DFT results

La3Y5O12 (Pm) by PBEsol -> ΔHf -3.50 eV per atom
La₄Sc intermetallic (I4/mmm, #139) by PBEsol -> lowest zone-centre optic mode frequency (negative when imaginary) 47.78 cm-1
WCr (Pm-3m), (110) surface, 6.4 Å film by PBEsol -> electron work function 4.91 eV
ε-InSe by r2SCAN+D3(BJ) -> cell volume per atom 29.6 Å3/atom
zirconium titanium iodide ZrTiI₄ (Cm, #8) by MACE-MPA-0+D3(BJ) (machine-learned potential) (remark: without LO-TO splitting) -> highest Γ-point phonon frequency 218 cm-1
magnesium silver silicide Mg₇AgSi₄ (Cm, #8), pair in the middle configuration by LDA (remark: doubtful: it includes the strain energy of another functional's geometry) -> energy of the pair relative to the two isolated defects 0.747 eV
In₄AlAsSb₄ (Imm2, #44), Sn_Sb defect (site 2 of 4), substitution level 1/12 by r2SCAN+SOC (remark: doubtful: it includes the strain energy of another functional's geometry) -> ΔE_sub 0.98 eV
Y₂IrIn intermetallic (P4/mmm, #123), (110) facet, 12.1 Å thick film by optB88-vdW (remark: doubtful: it includes the strain energy of another functional's geometry) -> surface energy γ 1.24 J/m^2
silver mercury bismuth oxide AgHg₃BiO₆ (R-3c, #167) by SevenNet-l3i5+D3(BJ) (machine-learned potential) (remark: doubtful: the cell is unstable against strain in DFT) -> elastic modulus C44 18.83 GPa, Poisson's ratio νH in the Hill approximation 0.347, longitudinal wave velocity of the polycrystalline aggregate 2.976 km s⁻¹, transverse elastic wave velocity in the polycrystal 1.440 km s⁻¹, θD from elastic constants 189.9 K
Ca2MgCu4 (I4/mcm), (101) surface, 6.0 Å film by PBEsol (remark: doubtful) -> DOS within ~0.2 eV of EF 0.405 states/eV per atom
Cu₂CdGeSSe₃ (P1, #1), Na_Cd defect, substitution level 1/5 by r²SCAN -> lattice parameter along the a axis 5.747 Å, b lattice parameter 5.733 Å, cell length c 6.725 Å, mean dopant-site bond length (CN = 4) 2.729 Å, change in average atomic volume 0.231 %
Y2ScInN4 (Pmm2) by r2SCAN+D3(BJ) -> hole effective mass mh* harmonically averaged over directions 0.396 m₀
Y₈GaSe₄S₃ (R-3m, #166), Cl_Se defect (site 2 of 2), substitution level 1/8 by r²SCAN -> DOS within ~0.4 eV of EF 0.350 states/eV per atom
Ba2N (R-3m), (10-11) surface, 16.8 Å film by HSE06 -> calculated energy band gap 0.00 eV [observed: bulk Ba2N (R-3m): band gap = 0 eV (metallic, no gap)]
Ni₃Te₂Se₄ (C2/m, #12), (010) facet, 7.3 Å thick film by SevenNet-l3i5 (machine-learned potential) -> surface energy γ 0.53 J/m^2
PtNiCuAl₃ intermetallic (P3m1, #156), neutral V_Al defect (next to 6 Al, 3 Cu, 2 Ni and 3 Pt), supercell size: 36 atoms by HSE06 -> DOS within ~0.4 eV of EF 0.192 states/eV per atom